Calculations on the (100) face of hafnium oxide HfO2 (space group P42/nmc) (9.0 Å thick) with r2SCAN meta-GGA yield an electron affinity of 1.69 eV. As measured, HfO2 (phase not stated) has an electron affinity of 2.5 eV.
With BLYP, we obtain for A-type Y2O3 (space group P-3m1) a formation energy of -3.74 eV per atom. As measured, Y2O3 (Ia-3) has a formation enthalpy of -1905.3 kJ/mol (298 K).
With r²SCAN+rVV10, we obtain for a sheet of 2H-WTe2 (space group P63/mmc) (1 layer) a cleavage energy of 0.36 J/m².
Calculations on a substitutional Au impurity at the Cu site (next to 2 Al, 6 Cu and 4 Ni) in NiCu2Al intermetallic (space group P2/m) (25% Au-doped, at a (010) biaxial strain of +3.6% (ordered structure's axes)) with DFT (PBEsol) yield a density of states within about 0.4 eV of the Fermi level of 0.464 states/eV per atom.
Calculations on the (111) face of Cu (space group Fm-3m) (10.3 Å thick) with DFT (PBEsol) yield a surface energy of 1.67 J/m². In experiments on Cu (Fm-3m), the mean surface energy is 1.72 J/m² (solid at melting point).
With r²SCAN0, we obtain for neutral Li at an interstitial site in bismuth iron aluminum oxide BiFe2AlO6 (space group R3) (40-site supercell) (remark: doubtful) a computed widest gap near the Fermi level of 1.982 eV.
Calculations on Ag (space group Fm-3m) with EAM (force field) yield a volume of 17.1 Å³ per atom. In experiments on Ag (Fm-3m), the volume is 17.05 Å³/atom (293 K, diffraction).
With DFT (PBE), we obtain for LiMgPdHg intermetallic (space group F-43m) a lattice constant a of 6.520 Å.